Q: What does PBEsol give for As$_{Ga}$ in wurtzite gallium nitride (1 in 18) (remark: doubtful)?
A: The computed largest energy gap near the Fermi level is 0.902 eV.
In experiments on undoped GaN (P63mc), the band gap is 3.4 eV (bulk).

Task: estimate the r²SCAN+SOC result for alpha-MoO3 in Pnma.
Answer: computed largest energy gap near the Fermi level 2.322 eV and computed energy gap between occupied and unoccupied states 2.322 eV
Measurements on it find a band gap of 3.2 eV (orthorhombic alpha-MoO3).

Task: estimate the HSE06 result for H$_{i}$ (q = 0) in SrSc$_2$TiO$_6$ in Pmn2$_1$ (40-atom cell).
Answer: computed largest energy gap near the Fermi level 2.705 eV, computed energy gap between occupied and unoccupied states 2.181 eV, M$_{tot}$ per cell 1 Bohr magnetons and max. atomic spin moment m$_s$ 0.708 Bohr magnetons

Q: What does r²SCAN give for Hf$_{Mn}$ (q = 0) in MnIn$_2$HfO$_6$ in R3 (40-atom cell)?
A: The computed largest energy gap near the Fermi level is 0.997 eV and the computed energy gap between occupied and unoccupied states is 0.997 eV.

Q: What does GW (G0W0 from PBEsol) give for Cd$_{Zn}$ (q = 0) in Mg$_2$CdZnO$_4$ in Cm (32-atom cell)?
A: The computed largest energy gap near the Fermi level is 2.341 eV and the computed energy gap between occupied and unoccupied states is 2.341 eV.

Task: estimate the PBEsol result for InGa$_4$P$_5$ in R3m.
Answer: computed largest energy gap near the Fermi level 1.099 eV and computed energy gap between occupied and unoccupied states 1.099 eV

Task: estimate the HSE06+D3(BJ) result for a neutral S vacancy (site 1 of 3) in Mo2S3Te in P2/m (24-atom cell).
Answer: computed largest energy gap near the Fermi level 0.301 eV and computed energy gap between occupied and unoccupied states 0.301 eV

Q: What does HSE06 give for a neutral Ba vacancy in BaCoF6 in R-3m (32-atom cell) (remark: doubtful: the run may have ended in a false, metastable or unconverged electronic or spin state)?
A: The computed largest energy gap near the Fermi level is 1.351 eV, the computed energy gap between occupied and unoccupied states is 0.919 eV, the M$_{tot}$ per cell is 6 Bohr magnetons and the max. atomic spin moment m$_s$ is 1.916 Bohr magnetons.